r2SCAN run on rock-salt scandium monoantimonide, spin-unpolarized finished: mean atomic volume = 25.4 Å^3/atom [observed: ScSb (Fm-3m): volume 24.87 Å³/atom (diffraction)]
r2SCAN run on Sr2NbMoO6 (P-1) finished: crystallographic density Dx = 5.89 g/cc, energy above the lowest-energy combination of other phases = 2 meV atom⁻¹, atomization energy per atom = 6.19 eV per atom
r2SCAN run on NaBeN (P6_3/mmc) finished: crystallographic density Dx = 2.57 g/cc, energy above the lowest-energy combination of other phases = 74 meV atom⁻¹, atomization energy per atom = 3.89 eV per atom
AFQMC on the volume (with the RPA's size correction and r2SCAN+rVV10's curve) run on rock-salt lithium fluoride finished: AFQMC equilibrium volume = 8.02 Å^3/atom, auxiliary-field QMC bulk modulus B = 77 GPa [observed: volume 8.17 Å³/atom (diffraction), bulk modulus 69.8 GPa (rocksalt, low-temperature limit)]
r2SCAN+U run on Ba2CeBiO6 (R-3), no spin finished: heat of formation = -2.77 eV per atom
r2SCAN run on LiPd2Sn (Fm-3m) finished: mean atomic volume = 15.6 Å^3/atom [observed: volume 15.36 Å³/atom (diffraction)]
r2SCAN+rVV10 run on AlGeTe (P-3m1) finished: calculated E_gap = 0.87 eV
r2SCAN+D4 run on HfMoO4(SeO3) (P3) finished: calculated E_gap = 4.35 eV
r2SCAN+rVV10 run on Mg2(OH)3Cl (Pm) finished: heat of formation = -1.95 eV per atom [observed: (Mg(OH)2)3MgCl2 (phase not stated): formation enthalpy -3462.2 kJ/mol (298 K)]
r2SCAN+U+rVV10 run on Rb2CrVCl6 (C2/m) finished: heat of formation = -1.84 eV per atom
r2SCAN with spin-orbit coupling run on defect chalcopyrite zinc indium telluride finished: proportion of conduction band edge spin polarization along one axis, r2SCAN meta-GGA = 50 %, overall uniaxial spin fraction at the conduction band minimum in r²SCAN = 50 %, ΔE_valley (VBM, r2SCAN) = 0.000 meV
PBE run on CuB6S3 (R-3) finished: crystallographic density Dx = 3.06 g/cc, energy above the lowest-energy combination of other phases = 104 meV atom⁻¹, atomization energy per atom = 5.16 eV per atom
PBE run on lutetium carbodiimide (Lu2(CN2)3) (P6/mmm) finished: mean atomic volume = 17.1 Å^3/atom [observed: Lu2(CN2)3 (R32): volume 15.16 Å³/atom (293 K, diffraction)]
HSE06 run on In2SiS4 (I-4) finished: calculated lowest direct bandgap = 2.55 eV
PBE run on La3Pt4In4 (Immm) finished: heat of formation = -0.90 eV per atom
DD-r2SCANH with spin-orbit coupling run on Pb7Th3Si6O25 (P1) finished: Eg^dir − Eg (DD-r2SCANH) = 0.22 eV